{"compound": "antifluorite Na2S", "space_group": "Fm-3m", "method": "WC", "atomic volume [Å³/atom]": 23.4, "experiment": "volume = 23.39 Å³/atom (diffraction)"}
{"compound": "Ti3Zn2Ga", "space_group": "P4/mmm", "system": "+0.75% biaxial strain in the (001) plane", "method": "PET-OMat-S (machine-learned potential)", "atomic volume [Å³/atom]": 15.7}
{"compound": "AgCu₂InSn₈", "space_group": "I4/mmm", "method": "DFT-HSE06", "atomic volume [Å³/atom]": 25.3}
{"compound": "Si2N2O", "space_group": "Cmc21", "method": "OFR2", "atomic volume [Å³/atom]": 11.9, "experiment": "volume = 11.81 Å³/atom (diffraction)"}
{"compound": "La2GaGe", "space_group": "Fm-3m", "method": "MS2", "atomic volume [Å³/atom]": 25.8}
{"compound": "half-Heusler AsCoTi", "space_group": "F-43m", "method": "SCAN", "atomic volume [Å³/atom]": 14.2}
{"compound": "AgCsMgS₂", "space_group": "Cmme", "system": "(010) in-plane biaxial strain of +3%", "method": "AM05", "atomic volume [Å³/atom]": 28.4}
{"compound": "La2RhSe", "space_group": "P4/mmm", "method": "mBEEF", "atomic volume [Å³/atom]": 27.2}
{"compound": "As₃PRh₄Zr₄", "space_group": "P-43m", "method": "DFT-r2SCAN", "atomic volume [Å³/atom]": 18.4}
{"compound": "GaSiTi", "space_group": "Cmcm", "system": "(001) in-plane biaxial strain of -1.2%", "method": "DFT-HSE06", "atomic volume [Å³/atom]": 14.6}
{"compound": "Cd₂MgS₃SeZn", "space_group": "Cm", "method": "DFT-PBEsol", "atomic volume [Å³/atom]": 23.5}
{"compound": "Ba₂Ca₇Mg₂Sr", "space_group": "I4mm", "method": "DFT-HSE06", "atomic volume [Å³/atom]": 44.5}
{"compound": "K₂NbO₆Ti", "space_group": "Fm-3m", "method": "DFT-r2SCAN", "atomic volume [Å³/atom]": 12.4}
{"compound": "BiIn₄Sb₃", "space_group": "P-43m", "method": "DFT-PBEsol", "atomic volume [Å³/atom]": 35.4}
{"compound": "S₂Zr", "space_group": "P6₃mc", "system": "+1% strain applied along the [11-20] axis", "method": "PET-OMat-S+D3(BJ) (machine-learned potential)", "atomic volume [Å³/atom]": 22.2}
{"compound": "Nb2Ir3Pt3", "space_group": "Fmmm", "method": "r²SCAN+D3(BJ)-ATM", "atomic volume [Å³/atom]": 15.1}
{"compound": "InNiSn", "space_group": "Ima2", "method": "DFT-r2SCAN", "atomic volume [Å³/atom]": 18.5}
{"compound": "MgTl2SiTe4", "space_group": "I-42m", "method": "AM05", "atomic volume [Å³/atom]": 31.0}
{"compound": "Al₂Au₂InNiTi₃", "space_group": "Amm2", "method": "optPBE-vdW", "atomic volume [Å³/atom]": 16.7}
{"compound": "S₈TaTi₂W", "space_group": "P3m1", "method": "rVV10", "atomic volume [Å³/atom]": 19.6}
{"compound": "GeP₂", "space_group": "Pa-3", "system": "P = 4 GPa", "method": "DFT-HSE06", "atomic volume [Å³/atom]": 16.7}
{"compound": "Cu₄P₂Sr", "space_group": "R-3m", "method": "MS0", "atomic volume [Å³/atom]": 15.5}
{"compound": "I₃RbV", "space_group": "P6₃/mmc", "method": "DFT-r2SCAN", "remark": "not the ground state", "atomic volume [Å³/atom]": 39.3, "experiment": "I3RbV (P63cm): volume = 37.76 Å³/atom (diffraction)"}
{"compound": "CuNb₂Sb₃", "space_group": "P-4m2", "system": "-1.5% strain applied along the [001] axis", "method": "rev-vdW-DF2", "atomic volume [Å³/atom]": 19.8}
{"compound": "Ba2Sb", "space_group": "I4/mmm", "system": "-1% uniaxial strain along [110]", "method": "DFT-PBEsol", "atomic volume [Å³/atom]": 40.7}
{"compound": "C₅GeSi₅Sn", "space_group": "P3m1", "system": "P = 20 GPa", "method": "DFT-r2SCAN", "atomic volume [Å³/atom]": 11.4}
{"compound": "BeGe₂MgP₄", "space_group": "I-4", "system": "(110) in-plane biaxial strain of -2%", "method": "DFT-HSE06", "atomic volume [Å³/atom]": 19.1}
{"compound": "BaAl2PtAu", "space_group": "I4mm", "method": "rVV10", "atomic volume [Å³/atom]": 23.2}
{"compound": "AgAlSe₂", "space_group": "P3m1", "system": "+0.75% strain applied along the [1-100] axis", "method": "DFT-HSE06", "atomic volume [Å³/atom]": 21.5, "experiment": "unstrained AgAlSe2 (I-42d): volume = 23.83 Å³/atom (diffraction)"}
{"compound": "NbO₄Y", "space_group": "Cmmm", "method": "DFT (LDA)", "atomic volume [Å³/atom]": 12.8, "experiment": "NbO4Y (C2/c): volume = 12.36 Å³/atom (diffraction)"}
{"compound": "Mn2FeIn", "space_group": "F-43m", "method": "DFT-r2SCAN", "remark": "not the ground state", "atomic volume [Å³/atom]": 15.7}
{"compound": "CIn₂OV₄", "space_group": "P-3m1", "method": "r²SCAN+SOC", "atomic volume [Å³/atom]": 13.5}